Calculated properties

At the MACE-MPA-0+D3(BJ) (machine-learned potential) level, Ba3ZrTi2O9 in P4mm (+1% uniaxial strain parallel to [001]) shows a V/N of 13.8 Å³ per atom.
At the DFT-LDA level, 2H-CuGaO2 in P63/mmc shows a V/N of 10.5 Å³ per atom. When CuGaO2 (R-3m) is measured, the volume is 11.32 Å³/atom (diffraction).
At the rev-vdW-DF2 level, 2H-WS2 in P63/mmc shows a V/N of 18.0 Å³ per atom. As measured, it has a volume of 17.68 Å³/atom (diffraction).
At the DFT-LDA level, Sc2AlGa3N6 in P2/m shows a V/N of 9.7 Å³ per atom.
At the DFT (r2SCAN) level, NbTiMoN3 in Amm2 (-1.6% (001) biaxial strain) shows a V/N of 10.0 Å³ per atom.
At the PBE+D3(BJ) level, HfMoS4 in P-6m2 shows a V/N of 19.2 Å³ per atom.
At the DFT (PBEsol) level, alpha-quartz SiO2 shows a V/N of 12.9 Å³ per atom. Experimentally, it has a volume of 12.62 Å³/atom (diffraction).
At the PET-MAD-S 1.6 (machine-learned potential) level, bcc K (at 2 GPa) shows a V/N of 53.7 Å³ per atom. When K (Im-3m) at ambient pressure is measured, the volume is 71.77 Å³/atom (66 K, diffraction).
According to PET-OMAD-S (machine-learned potential), Hg2SeTe in P3m1 (-1.2% uniaxial strain parallel to [11-20]) has a V/N of 31.6 Å³ per atom.
At the PET-OMAD-S (machine-learned potential) level, ZrNb7N8 in C2/m shows a V/N of 10.7 Å³ per atom.
According to PET-OMat-S (machine-learned potential), M'-type LuTaO4 (at 5 GPa) has a V/N of 11.6 Å³ per atom. Experiment gives LuTaO4 (P2/c) at ambient pressure a volume of 11.92 Å³/atom (diffraction).
At the PET-OMat-S (machine-learned potential) level, AgCuO in Cmcm shows a V/N of 14.1 Å³ per atom.
At the optB88-vdW level, Cu shows a V/N of 11.8 Å³ per atom. In experiments on it, the volume is 11.60 Å³/atom (diffraction).
According to DFT (PBE), Cd5MnS5Se in P3m1 (at 0.5 GPa) has a V/N of 25.7 Å³ per atom.
According to PET-MAD-S 1.6 (machine-learned potential), Pb2Zn2Se2TeS in P3m1 has a V/N of 30.5 Å³ per atom.
At the DFT (PBE) level, ScRuZn2 in Fm-3m shows a V/N of 15.6 Å³ per atom.
At the DFT (PBE) level, In3GaP4 in Cm (-0.75% (001) biaxial strain) shows a V/N of 24.8 Å³ per atom.
At the PET-OMat-S+D3(BJ) (machine-learned potential) level, WMoS3Te in P3m1 (+1.5% (0001) biaxial strain) shows a V/N of 19.4 Å³ per atom.
At the DFT (PBE) level, Hf3NbO8 in Amm2 (+1.5% biaxial strain in the (001) plane) shows a V/N of 11.5 Å³ per atom.
At the DFT (PBE) level, Pd4Se in P-421c (+1.5% uniaxial strain parallel to [001]) shows a V/N of 16.2 Å³ per atom.
At the DFT (PBEsol) level, MgCdW2O8 in P2 shows a V/N of 11.8 Å³ per atom.
According to DFT (r2SCAN), CuAlO2 in P3m1 has a V/N of 11.0 Å³ per atom. In experiments on CuAlO2 (R-3m), the volume is 10.04 Å³/atom (diffraction).
According to rev-vdW-DF2, Ge3Ga2Te6 in R3m (+2% (0001) biaxial strain) has a V/N of 27.7 Å³ per atom.
At the DFT (PBE) level, NbCoB in P-62m shows a V/N of 11.0 Å³ per atom.
At the DFT (r2SCAN) level, Al2BiSe4 in P4/nnc shows a V/N of 27.9 Å³ per atom.
At the DFT (PBEsol) level, Ba3ZrSn2O9 in P4/mmm (+1% uniaxial strain parallel to [001]) shows a V/N of 14.4 Å³ per atom.
According to DFT (PBE), Ag2Sb2S3Te3 in Cm has a V/N of 29.8 Å³ per atom.
According to PBE+U, Ca2CdCr3O9 in P21/m has a V/N of 11.0 Å³ per atom.
According to PBEsol+D3(BJ), BaI2 in P-62m has a V/N of 38.3 Å³ per atom. Experiment gives BaI2 (Pnma) a volume of 42.18 Å³/atom (diffraction).
According to DFT (PBE), Zn4GeSiO8 in I-4 (-1% uniaxial strain parallel to [110]) has a V/N of 12.1 Å³ per atom.
According to PET-OMAD-S (machine-learned potential), Hg2SSe in Cm has a V/N of 27.0 Å³ per atom.
According to PET-MAD-S 1.6 (machine-learned potential), FeB-type TiSi in Pnma (+0.75% uniaxial strain parallel to [001]) has a V/N of 14.9 Å³ per atom.